Calculated properties

Ag2Tl2GeTe4 (#42) by vdW-DF-cx => volume 28.7 Å³ per atom
Ca2Sr2P2O (#139) by r2SCAN+rVV10 => volume 23.2 Å³ per atom
Na2SnB2O6 (#148) by r2SCAN meta-GGA => volume 10.8 Å³ per atom
Fe3Li5O8 (#36) by r2SCAN+U => volume 8.7 Å³ per atom
cubic Laves phase Ni2Ca by r2SCAN meta-GGA => volume 14.9 Å³ per atom
RbNaCdO2 (C2/m) by r2SCAN meta-GGA => volume 17.8 Å³ per atom
lead metaantimonate (#162) by r2SCAN meta-GGA => volume 14.7 Å³ per atom [observed: volume 14.49 Å³/atom (diffraction)]
ZnMgS2 (#115) by HSE06 hybrid DFT => volume 21.4 Å³ per atom